{"compound": "ZnGeN2 (zinc germanium nitride)", "space_group": "R-3m", "system": "keeping the ZnSiN2 lattice", "method": "r2SCAN", "mean nearest-neighbour distance [Å]": 2.008, "mean bond length between the Ge site and its 6 nearest neighbours [Å]": 1.965}
{"compound": "ordered K0.5Na0.5O3At", "space_group": "R3", "method": "PET-MAD-S 1.6 (machine-learned potential)", "aggregate shear-wave velocity V_S [km s⁻¹]": 1.795, "θ_D from elastic constants [K]": 234.7}
{"compound": "Cu2AgZn", "space_group": "Pm", "method": "BEEF-vdW", "heat of formation [eV/atom]": 0.0}
{"compound": "RbPtO6Cl", "space_group": "P312", "system": "uniaxial strain ε = +0.5% along [0001]", "method": "r²SCAN+rVV10", "ΔE vs. the undeformed cell [meV atom⁻¹]": 0.078, "uniaxial stress (tension positive) [GPa]": 0.341}
{"compound": "IrRhCdPb", "space_group": "F-43m", "method": "rSCAN", "heat of formation [eV/atom]": 0.1}
{"compound": "Hf2RuZn", "space_group": "Fm-3m", "method": "SevenNet-l3i5 (machine-learned potential)", "longitudinal wave velocity of the polycrystalline aggregate [km s⁻¹]": 3.657, "aggregate shear-wave velocity V_S [km s⁻¹]": 1.176, "θ_D from elastic constants [K]": 153.0}
{"compound": "Y2HfIn2", "space_group": "Immm", "method": "PBEsol", "atomic volume [A^3/atom]": 26}
{"compound": "BaPdZn2", "space_group": "R3m", "method": "PET-OMAD-S (machine-learned potential)", "atomic volume [A^3/atom]": 23}
{"compound": "MgSbO2F", "space_group": "P21/m", "system": "uniaxial strain ε = -2% along [001]", "method": "r²SCAN+rVV10", "distance from Mg to its farthest first-shell neighbor [Å]": 2.129, "strain averaged over the two transverse directions [%]": 0.873}
{"compound": "RuCo3Ni2", "space_group": "P3m1", "method": "r2SCAN", "atomic volume [A^3/atom]": 11}
{"compound": "ilmenite-type nickel titanate", "system": "uniaxial strain ε = +1.5% along [1-100]", "method": "r2SCAN", "remark": "not the ground state", "atomic volume [A^3/atom]": 10, "experiment": "unstrained NiTiO3 (R-3): volume = 10.08 Å³/atom (diffraction)"}
{"compound": "BaAg2Cl8", "space_group": "I422", "method": "PBEsol", "C33 [GPa]": 22.10, "C44 [GPa]": 0.34, "Poisson's ratio from the Hill-averaged bulk and shear moduli": 0.424}
{"compound": "Mn3Pd2", "space_group": "P4/mmm", "method": "r2SCAN", "remark": "not the ground state; doubtful: it relaxed to a cell whose proportions differ from the given one's by over 8%", "atomic volume [A^3/atom]": 15}
{"compound": "anatase hafnium oxide", "system": "uniaxial strain ε = -2% along [001]", "method": "r2SCAN", "unit-cell edge length a [Å]": 4.003, "c [Å]": 10.27, "mass density [g/cm³]": 8.501, "mean nearest-neighbour distance [Å]": 2.054, "shortest bond length from Hf to its first coordination sphere [Å]": 2.054, "distance from Hf to its farthest first-shell neighbor [Å]": 2.103, "experiment": "unstrained HfO2 (phase not stated): density = 10 g/cm³"}
{"compound": "ordered Zn0.5Cd0.5Se", "space_group": "P-4m2", "method": "r2SCAN", "calculated direct band gap [eV]": 1.307, "experiment": "Zn0.5Cd0.5Se (alloy, F-43m): band gap = 2.1 eV (experimental value quoted from Adachi's 2009 compilation)"}
{"compound": "Mg3Rh2CuIn3", "space_group": "P-62m", "method": "HSE06", "atomic volume [A^3/atom]": 18}